| crystal | symmetry | method | average volume per atom [Å³/atom] | experiment |
|---|---|---|---|---|
| Na2Ba2UO2S4 | P-1 | PET-OMat-S (machine-learned potential) | 24.0 | volume = 22.92 Å³/atom (100 K, diffraction) |
| In2SnS | Fdd2, #43 | r2SCAN | 31.1 | - |